DFT results

We ran DFT (PBEsol) on NbP in P6̄m2, hexagonal and found that its cell volume per atom is 16 A^3/atom. When Al₃NP₂ in P3m1, trigonal (biaxial ε_∥ = +0.8%, (112̄0) plane) is calculated with PET-OMat-S (machine-learned potential), the cell volume per atom is 17 A^3/atom. As measured, ScCu (Pm-3m) has a volume of 17.26 Å³/atom (diffraction). We ran r2SCAN meta-GGA on B2 ScCu in Pm-3m and found that its cell volume per atom is 17 A^3/atom. We ran DFT-LDA on LiBGeS₄ in I4̄, tetragonal and found that its cell volume per atom is 18 A^3/atom.